Simulation summary

r²SCAN gives CaCu5-type YFe₅ a volume of 14.9 Å³/atom. When it is measured, the volume is 13.90 Å³/atom (diffraction).
r²SCAN gives Co₆PdPt [Fm3̄m] a density of 11.23 g/cm³, an energy above competing phases of 43 meV/atom, a cohesive energy of 4.79 eV/atom and a states at Fermi level of 0.67 per eV per atom.
r²SCAN gives Ag2ScRuO5 [P-1] an energy of formation of -1.50 eV/atom.
r2SCAN+rVV10 gives ZnRuF₇ [Imma] an energy of formation of -2.17 eV/atom.
r²SCAN gives the (0001) face of Co₄Ni [P6₃/mmc] a work function of 4.90 eV.
r2SCAN+rVV10 gives BiRh3S6 [P212121] a net moment of 0.00 μB/atom.
r2SCAN+U gives Y₃GaO₆ [Ibca] a net moment of 0.00 μB/atom.
DD-RSH-CAM with spin-orbit coupling predicts that GeO₂ [I4₁/amd] has a calculated band gap of 6.10 eV. As measured, GeO2 (rutile, P42/mnm) has an optical gap of 5.35 eV (direct-allowed transition).
r²SCAN predicts that LuNbO₃ [Ima2] has an energy of formation of -3.29 eV/atom.
r²SCAN predicts that the (0 1 5) face of Ta₃W [Immm] has a work function of 4.07 eV.
r²SCAN gives Sr₂Y₂O₅ [P1̄] a net moment of 0.00 μB/atom.
r2SCAN+U predicts that Y₂CuMnO₅ [Pmn2₁] has a calculated band gap of 1.22 eV.